Simulation summary

| compound | space group | system | method | remark | result | experiment |
|---|---|---|---|---|---|---|
| AlAs$_{2}$Ga$_{2}$Sb | No. 156 | - | PET-OMAD-S (machine-learned potential) | - | lowest ω$_{opt}$(Γ) (< 0 if imaginary) 31.93 cm-1 | - |
| Ta2VO6 | P42/mnm | +1% biaxial strain in the (100) plane | MACE-MPA-0 (machine-learned potential) | not the ground state | atomic volume 12.1 A^3/atom | unstrained Ta2VO6 (P42/mnm): volume = 11.05 Å³/atom (diffraction) |
| PbSn$_{2}$Te$_{3}$ | No. 164 | - | DFT (LDA) | - | computed bandgap 0.00 eV | - |
| CdHgS$_{4}$Zn$_{2}$ | No. 40 | - | PBEsol+D3(BJ) | - | directionally averaged hole effective mass (harmonic mean) 0.258 m₀ | - |
| MoCoPt2 | P4/mmm | - | PBEsol+DMFT | - | largest persistent d-electron local moment in the paramagnet 0.522 μB; largest instantaneous d-electron local moment 1.852 μB; quasiparticle mass enhancement factor m*/m$_{b}$ 1.455 | - |
| K$_{2}$LaSSbTe$_{3}$ | No. 6 | - | PET-OMat-S+D3(BJ) (machine-learned potential) | - | atomic volume 34.1 A^3/atom | - |
| Cd$_{3}$MgS$_{6}$Zn$_{2}$ | No. 156 | - | DFT (r2SCAN) | - | atomic volume 23.0 A^3/atom | - |
| HfNi$_{2}$Ru$_{6}$Sc$_{3}$ | No. 160 | - | SOGGA11 | - | atomic volume 15.9 A^3/atom | - |
| FeO | No. 186 | on the lattice of CoO | DFT-PBEsol | doubtful | mean nearest-neighbour distance 1.824 Å; mean bond length between the Fe site and its 4 nearest neighbours 1.889 Å | - |
| rhombohedral Bi2Se3 | R-3m | +3% uniaxial strain along [1-100] | revM11 | - | computed bandgap 5.20 eV | unstrained Bi2Se3 (tetradymite type, R-3m): band gap = 0.28 eV |
| MnPd4Cu | P-1 | - | hybrid DFT (HSE06) | - | magnetization M 0.00 Bohr magnetons per atom | - |
| MgS$_{6}$Zn$_{5}$ | No. 21 | -1% uniaxial strain along [001] | hybrid DFT (HSE06) | - | electron band mass 0.21 m₀ | - |
| GaInSSe | No. 160 | +1.6% biaxial strain in the (0001) plane | HSE06+D3 | - | computed bandgap 1.26 eV | - |
| Mg$_{3}$Se$_{4}$Sn$_{3}$Te$_{2}$ | No. 12 | - | DFT (r2SCAN) | - | heat of formation -0.72 eV atom⁻¹ | - |
| SeTe$_{3}$Ti | No. 40 | - | DFT-PBEsol | - | heat of formation -0.50 eV atom⁻¹ | - |
| CuTl5 | P4/mmm | on the lattice of CuIn5 | hybrid DFT (HSE06) | - | computed bandgap 0.00 eV | - |